First-principles data

Within PBEsol0, beryllium selenide (P4_2/mnm) (+1% uniaxial deformation along [001]) is found to have a volume of 17.6 Å³/atom. Within HSE06, Mo2Si (I4/mcm) ([100]–[001] shear strain: +1.8%) is found to have a density of states within about 0.2 eV of the Fermi level of 0.567 states/eV per atom, an energy relative to the unstrained cell of 2.024 meV/atom and a shear stress of 2.669 GPa. Within PBEsol, ilmenite-type lithium niobate (R-3) ([1-100]–[11-20] shear strain: +1.5%) is found to have an energy relative to the unstrained cell of 0.429 meV/atom and a shear stress of 0.828 GPa. Cd2Zn2S3Te (R3m) (-3% (0001) biaxial strain, out-of-plane dimension fixed) was studied in r2SCAN, where its mean distance to the nearest neighbour equals 2.406 Å, its shortest distance from S to its first shell of neighbours equals 2.295 Å and its longest distance from S to its first shell of neighbours equals 2.486 Å. BeHgCd2S4 (R3m) was studied in SevenNet-l3i5 (machine-learned potential), where its shear modulus (Hill average) equals 7.25 GPa, its Young's modulus (Hill average) equals 20.86 GPa, its elastic constant C11 equals 59.55 GPa, its elastic constant C12 equals 55.73 GPa, its elastic constant C13 equals 42.23 GPa and its elastic constant C33 equals 116.7 GPa. ScYN2 (Pmm2) was studied in LDA (remark: doubtful: it includes the strain energy of another functional's geometry), where its energy of formation equals -2.14 eV/atom. Within HSE06, Ti2TaNbCu8 (C2/m) (+2% biaxial strain in the (010) plane) is found to have a volume of 13.9 Å³/atom. In the lab, TaSe2 (P63/mmc) shows a volume of 21.58 Å³/atom (diffraction). tantalum diselenide (R-3m) was studied in LDA, where its volume equals 21.2 Å³/atom.